Computed values

Compound & Symmetry & System & Theory & Calculated smallest direct gap [eV] & lab value \\
\hline
MgZn2O3 & P3m1 & at 16 GPa & HSE06@PBE & 3.348 & MgZn2O3 (alloy, P63mc): band gap 3.99 eV (film, optical transmission) \\
ZrGeO4 & Cmmm & - & GW (G₀W₀@PBEsol) & 2.928 & - \\
InAuS3 & C2/c & -2.4% biaxial strain in the (100) plane & HSE06@PBE & 1.417 & - \\
ordered Sn$_{0.5}$Ge$_{0.5}$Se$_{0.5}$Te$_{0.5}$ & Pmn2$_1$ & +1.5% (010) biaxial strain & PBE0 & 1.519 & - \\
cubic perovskite lead metastannate & - & - & GW (G₀W₀@PBE) & 3.279 & PbSnO3 (Fd-3m): band gap 2.8 eV (powder, UV-vis diffuse reflectance) \\
bismuth bromide & P-31m & - & HSE06@PBE & 3.322 & - \\
ordered Hf$_{0.5}$Zr$_{0.25}$Ti$_{0.25}$S$_2$ & P-42m & P = 2.5 GPa & PBE & 0.644 & - \\
tetragonal perovskite strontium zirconate & - & uniaxial [110] strain of -1% & PBE0@PBE & 6.291 & - \\
ordered Ga$_{0.5}$Al$_{0.5}$Sb$_{0.25}$P$_{0.25}$As$_{0.5}$ & Aem2 & -4.5% (010) biaxial strain & HSE06 & 0.732 & - \\
ordered Sn$_{0.5}$Si$_{0.5}$O$_2$ & I-4 & - & GW (G₀W₀@PBE) & 6.255 & - \\
B1 calcium selenide & - & +1.5% uniaxial deformation along [110], cell otherwise fixed & PBEsol & 2.819 & unstrained CaSe (NaCl type, Fm-3m): smallest direct gap 4.9 eV (single crystal, 2 K, direct gap at X point) \\
C8 Si5 Ti3 & P-4 & in the Zr$_3$Si$_5$C$_8$ lattice & LDA & 1.065 & - \\
ordered GaTe$_{0.25}$Se$_{0.25}$S$_{0.5}$ & P3m1 & - & GW (G₀W₀@PBEsol) & 1.173 & - \\
ordered AlTe$_{0.25}$Se$_{0.5}$S$_{0.25}$ & P3m1 & - & PBE0@PBE & 2.680 & - \\
niobium iron antimonide & F-43m & shear strain of +2.25% between the [001] and [110] directions & B3LYP & 2.432 & - \\
indium gallium aluminum phosphide InGaAlP$_3$ & Imm2 & in the InGaAlAs$_3$ lattice & HSE06 & 1.411 & - \\
tin diselenide & - & freestanding sheet, biaxially strained in plane by +3% & HSE06 & 1.877 & - \\
ordered CuGa$_{0.5}$In$_{0.5}$O$_2$ & P-3m1 & - & HSE06+D3(BJ)-ATM & 2.984 & - \\
defect chalcopyrite HgAl$_2$Se$_4$ & I-4 & +1.5% (110) biaxial strain & HSE06@PBE & 2.295 & - \\
chalcopyrite copper aluminum ditelluride & - & uniaxial [110] strain of -1.2% & PBEsol & 1.288 & unstrained CuAlTe2 (I-42d): band gap 2.06 eV (approximate) \\
ordered Ge$_{0.625}$Si$_{0.375}$ & P3m1 & - & PBE0 & 1.518 & - \\
yttrium gallium aluminum nitride YGaAl$_4$N$_6$ & Cm & - & LDA & 2.916 & - \\
ordered Si$_{0.5}$Ge$_{0.5}$ & Ama2 & shear strain of +3% between the [001] and [010] directions & PBE0 & 1.571 & - \\
Al2BN3 & P63mc & - & HSE06@PBE & 5.942 & - \\
TlKPb2I6 & P4/mmm & on the lattice of CsKPb2I6 & optB88-vdW & 1.434 & - \\
ordered Mg$_{0.5}$Zn$_{0.5}$O & Cm & - & mBJ & 3.795 & Mg0.5Zn0.5O (alloy, P63mc): band gap 4.5 eV (film) \\
Cd1 Mg3 S3 Se3 Zn2 & P31m & - & HSE06@PBE & 2.826 & - \\
Al3P2As & P3m1 & +1.5% biaxial strain in the (10-10) plane & HSE06@PBE & 3.089 & - \\
3R-molybdenum diselenide & R3m & -3% (0001) biaxial strain & GW (G₀W₀@PBE) & 1.877 & unstrained MoSe2 (P63/mmc): smallest direct gap 1.42 eV (bulk) \\
ordered As$_2$S$_{1.5}$Se$_{1.5}$ & - & freestanding sheet & HSE06@PBE & 1.514 & - \\
ordered Ga$_{0.5}$Al$_{0.5}$N & R3m & in the InAlN$_2$ lattice & HSE06 & 2.492 & - \\
AlN & Fm-3m & -2% biaxial strain in the (111) plane & GW (G₀W₀@PBE) & 7.625 & AlN (F-43m): smallest direct gap 5.93 eV (film, spectroscopic ellipsometry) \\